r²SCAN predicts that Ag7Se2S2 (Cm) has a net moment of 0.00 μB/atom.

r²SCAN, quasi-harmonic to first order gives SrLa2W2ReN9 (P3c1) a mean linear thermal expansion at 300 K by r2SCAN of 6.7 10⁻⁶/K, a mean linear thermal expansion from 300 to 1000 K by r2SCAN of 7.3 10⁻⁶/K, a mean Grüneisen parameter at 300 K by r2SCAN of 1.29 and a thermal pressure coefficient at 300 K by r2SCAN of 3.14 MPa/K.

r²SCAN predicts that Ti6N7 (P3) (no spin) has a density of 4.87 g/cm³, a cohesive energy of 6.53 eV/atom and a states at Fermi level of 0.159 per eV per atom.

r²SCAN+rVV10 predicts that the (11-20) Zn26SnTe27 surface (P3m1) has a surface energy of 0.38 J/m2.

GGA-PBEsol gives the (100) CePt12 surface (I4/mmm) a surface energy of 1.67 J/m2.

r²SCAN+rVV10 gives the (21-30) Mg4Zn2As2Te3 surface (P6_3/mmc) a surface energy of 0.68 J/m2.

r²SCAN predicts that the (010) NdNiO3 surface (Pnma) has a surface energy of 1.79 J/m2.

r²SCAN+rVV10 gives RbThAgPo3 (Cmcm) a density of 7.89 g/cm³, an energy above competing phases of -23 meV/atom and a cohesive energy of 3.86 eV/atom.

HSE predicts that ordered Ga0.8Al0.2N (P-4m2) has a calculated band gap of 3.33 eV. As measured, Ga0.8Al0.2N (alloy, P63mc) has a band gap of 3.81 eV (film, photoluminescence peak).

r²SCAN+rVV10 predicts that the (010) surface of Al3SbTe3 (Pc) has an ionization energy of 5.27 eV.

r²SCAN predicts that the (001) TiTaFe4Al2 surface (P4/mmm) has a surface energy of 2.22 J/m2.

r²SCAN+rVV10 gives PbSn3O8 (P2/m) a density of 7.67 g/cm³, an energy above competing phases of 12 meV/atom and a cohesive energy of 4.73 eV/atom.

r²SCAN+rVV10 gives Ag2PbZnS4 (I-4) a volume of 23.3 Å³/atom.

r²SCAN predicts that Th2Co3 (Cmce) has a bulk modulus of 96 GPa.

r²SCAN gives In8W7Se15S7 (R3) a net moment of 0.00 μB/atom.

r²SCAN predicts that BaAlF5 (P2_1/c) has a volume of 13.5 Å³/atom. In the lab, it shows a volume of 13.59 Å³/atom (diffraction).